Simulation summary

Calculations on karrooite (magnesium dititanate) with r2SCAN yield an a of 3.729 Å, a b of 9.724 Å, a lattice parameter c of 10.01 Å, a density ρ of 3.659 g/cm3 and an average nearest-neighbor distance of 1.886 Å. In experiments on MgTi2O5 (Cmcm), a = 3.745, b = 9.728, c = 9.99 Å (diffraction, on the paper's own axes) and the density is 3.66 g/cm³ (theoretical full density).

With HSE06, we obtain for Cu2ZnSiSe2Te2 (space group Fmm2) an a of 8.101 Å, a b of 8.263 Å, a lattice parameter c of 11.55 Å, a density ρ of 5.444 g/cm3 and an average nearest-neighbor distance of 2.431 Å.

Calculations on Te2Se (space group R3m) (+2.4% biaxial strain in the (0001) plane) with r2SCAN+D3(BJ) yield an a of 4.161 Å, a lattice parameter c of 18.98 Å, a density ρ of 5.851 g/cm3, an average nearest-neighbor distance of 2.915 Å, a minimum first-shell distance around Te of 2.862 Å and a first-shell Te bond distance (max.) of 3.021 Å.

With r2SCAN+D3(BJ), we obtain for 3R-tungsten disulfide (space group R3m) an a of 3.171 Å, a lattice parameter c of 18.56 Å, a density ρ of 7.645 g/cm3, an average nearest-neighbor distance of 2.405 Å, a minimum first-shell distance around W of 2.405 Å and a first-shell W bond distance (max.) of 2.405 Å. As measured, it has a = 3.149, c = 18.434 Å (3R) and a density of 7.73 g/cm³ (3R).

Calculations on Lu2AsBi (space group R-3m) with r2SCAN yield an a of 4.169 Å, a lattice parameter c of 20.80 Å, a density ρ of 10.08 g/cm3, an average nearest-neighbor distance of 2.922 Å, a minimum first-shell distance around As of 2.874 Å and a first-shell As bond distance (max.) of 2.874 Å.

With r2SCAN, we obtain for MgScGe2 (space group P4/mmm) an a of 4.362 Å, a lattice parameter c of 3.876 Å, a density ρ of 4.831 g/cm3 and an average nearest-neighbor distance of 2.917 Å.

Calculations on NbIn (space group P21/m) with r2SCAN yield an a of 2.984 Å, a b of 4.873 Å, a lattice parameter c of 5.415 Å, a density ρ of 8.789 g/cm3, an average nearest-neighbor distance of 2.832 Å and a β (conventional cell) of 94.61 deg.

With r2SCAN, we obtain for YAl2Ge2 (space group P-3m1) an a of 4.239 Å, a lattice parameter c of 6.649 Å, a density ρ of 4.624 g/cm3 and an average nearest-neighbor distance of 2.623 Å. Experimentally, it has a = 4.205, c = 6.699 Å (diffraction).

With r2SCAN, we obtain for Sr2AlO3H (space group I4mm) (at 12 GPa) an a of 3.661 Å, a lattice parameter c of 12.30 Å, a density ρ of 5.061 g/cm3, an average nearest-neighbor distance of 2.057 Å, a minimum first-shell distance around H of 2.184 Å and a first-shell H bond distance (max.) of 2.676 Å.

With r2SCAN, we obtain for dolomite-type BaB2SnO6 an a of 5.040 Å, a lattice parameter c of 17.62 Å, a density ρ of 4.803 g/cm3, an average nearest-neighbor distance of 1.578 Å and a mean interatomic distance between boron and its 3 nearest neighbouring atoms of 1.376 Å.

Calculations on PH2F3 (space group Cmcm) (at 2 GPa) with HSE06+D3 yield an a of 5.537 Å, a lattice parameter c of 5.971 Å, a density ρ of 2.393 g/cm3, an average nearest-neighbor distance of 1.494 Å, a minimum first-shell distance around H of 1.377 Å and a first-shell H bond distance (max.) of 1.377 Å.

With r2SCAN, we obtain for MgPb2SnS4 (space group P2/m) (+1.2% uniaxial strain along [100]) an a of 7.116 Å, a b of 4.044 Å, a lattice parameter c of 7.066 Å, a density ρ of 5.930 g/cm3, an average nearest-neighbor distance of 2.813 Å and a minimum first-shell distance around Mg of 2.739 Å.